{"compound": "MgZnW2O6", "space_group": "R3", "method": "DFT-PBEsol", "volume [Å³ per atom]": 10.5}
{"compound": "ZrN (zirconium mononitride)", "space_group": "P6_3/mmc", "method": "PET-MAD-S 1.6 (machine-learned potential)", "volume [Å³ per atom]": 12.0, "experimental value": "ZrN (Fm-3m): volume = 11.99 Å³/atom (diffraction)"}
{"compound": "SnSiO4", "space_group": "P2", "method": "revPBE+D3(BJ)", "volume [Å³ per atom]": 14.2}
{"compound": "TaVSe5", "space_group": "I4mm", "system": "under 2 GPa pressure", "method": "DFT-PBEsol", "volume [Å³ per atom]": 34.7}